DFT results

Q: What does r2SCAN+D3(BJ) give for InSiTe3 (P-31m, no. 162)?
A: The lowest q = 0 optical phonon frequency ν_opt (minus sign if imaginary) is 38.05 cm-1.

Q: What does DFT (r2SCAN) give for Ag2Al2Se2TeS (P1, no. 1)?
A: The mean atomic volume is 25.1 Å³ per atom.

Q: What does MACE-MPA-0 (machine-learned potential) give for CdHg3Zn2Se6 (P1, no. 1)?
A: The VRH shear modulus G is 15.40 GPa, the isotropic Young's modulus in the Voigt–Reuss–Hill (VRH) scheme is 41.34 GPa, the maximum zone-centre vibrational frequency of the computational cell is 190.6 cm-1, the ΔH_mix relative to Cd2ZnSe3 (Imm2) and Hg2ZnSe3 (Imm2) is 0.228 meV/atom, the isotropic Poisson ratio (VRH) is 0.343 and the longitudinal wave velocity of the polycrystalline aggregate is 3.154 km/s.

Task: estimate the DFT (PBEsol) result for zinc-blende CdS.
Answer: mean atomic volume 24.8 Å³ per atom
Experiment gives it a volume of 24.81 Å³/atom (diffraction).

Task: estimate the r2SCAN+rVV10 result for CdCoS2 (P-4m2, no. 115) (remark: not the ground state).
Answer: lowest q = 0 optical phonon frequency ν_opt (minus sign if imaginary) 95.70 cm-1

Q: What does DFT (r2SCAN) give for Ag2CdSiSe3Te (Cm, no. 8) (+3% (100) biaxial strain, out-of-plane dimension fixed)?
A: The elastic strain energy is 15.33 meV/atom and the average in-plane stress (σxx + σyy)/2 (tensile > 0) is 2.863 GPa.

Task: estimate the HISS+SOC result for cubic inverse perovskite Sr3SiO.
Answer: mean atomic volume 25.3 Å³ per atom
Experimentally, Sr3SiO (Pnma) has a volume of 25.54 Å³/atom (diffraction).

Task: estimate the rSCAN result for LaNiN (P42/mmc, no. 131).
Answer: density of states N(E) averaged over approximately EF ± 0.2 eV 0.400 states/eV per atom

Q: What does DFT (PBEsol) give for Ga3AlN3P (R3m, no. 160)?
A: The bulk modulus B0 is 149 GPa.

Q: What does hybrid DFT (HSE06) give for SrMgZnAl2 (Imm2, no. 44)?
A: The density of states N(E) averaged over approximately EF ± 0.2 eV is 0.356 states/eV per atom.

Task: estimate the DFT (r2SCAN) result for Nb2Pt (P4/nmm, no. 129).
Answer: mean atomic volume 17.2 Å³ per atom

Q: What does DFT (r2SCAN) give for BaSrZnN2 (I4mm, no. 107)?
A: The hole effective mass (harmonic mean over directions) is 0.737 mₑ.